{"formula": "AuBO2", "sg": "Cc", "case": "in the unit cell of AgBO2", "xc": "GW (G0W0 from r²SCAN)", "calculated Eg (direct) [eV]": 2.113}
{"formula": "AgBSe2", "sg": "I-42d", "xc": "HSE06 hybrid DFT", "calculated Eg (direct) [eV]": 2.647}
{"formula": "2H-molybdenum(IV) telluride", "case": "uniaxial strain ∥ [1-100]: +0.75%", "xc": "DFT-LDA", "calculated Eg (direct) [eV]": 0.958, "lab value": "MoTe2 (P63/mmc): smallest direct gap 1.06 eV (roughly, as the A exciton's energy, at an unstated temperature, by spectroscopic ellipsometry, on exfoliated multilayer flakes)"}
{"formula": "B7PSb6", "sg": "I-4m2", "xc": "HSE06 hybrid DFT", "calculated Eg (direct) [eV]": 0.673, "reciprocal of the direction-averaged inverse hole effective mass [mₑ]": 0.221}